DFT results

MgGaBSe2STe in P1 was studied in r2SCAN, where its volume equals 24.0 Å³/atom.
Within HSE06, tetragonal ordered Cd<sub>0.25</sub>Hg<sub>0.25</sub>Zn<sub>0.5</sub>S in I-42m (+1% uniaxial strain along [001]) is found to have a volume of 22.7 Å³/atom.
Within PET-OMat-S (machine-learned potential), Sc6RuSe2 in P-62m (at 6 GPa) is found to have a volume of 18.9 Å³/atom.
tetragonal ordered W<sub>1.5</sub>Mo<sub>1.5</sub>Ni in P4mm was studied in HSE06, where its volume equals 14.3 Å³/atom.
tetragonal ZrAgGe in P4/nmm was studied in N12, where its volume equals 17.9 Å³/atom.
C5H5BrClN in Pca21 (at 2 GPa) was studied in HSE06+D3(BJ) (remark: doubtful: the cell isn't fully relaxed), where its volume equals 11.1 Å³/atom. In experiments on C5H5BrClN (Pca21) at ambient pressure, the volume is 12.89 Å³/atom (297 K, diffraction).
orthorhombic Zr<sub>2</sub>CrMnFe<sub>2</sub> in Cmcm was studied in r2SCAN (remark: doubtful), where its volume equals 15.5 Å³/atom.
cubic perovskite barium bismuth oxide was studied in PBEsol, where its volume equals 16.6 Å³/atom. In experiments on BaBiO3 (C2/m), the volume is 16.35 Å³/atom (diffraction).